Compound & Symmetry & System & Method & Remark & top zone-centre optical mode [1/cm] & experiment \\
\hline
4H-germanium & - & +1% biaxial strain in the (0001) plane & PW91 & without LO-TO splitting & 267 & unstrained Ge (Fd-3m): highest zone-centre phonon = 301 cm⁻¹ (Raman spectroscopy) \\
orthorhombic MoW & Cmmm, no. 65 & - & GGA-PBE & without LO-TO splitting & 245 & - \\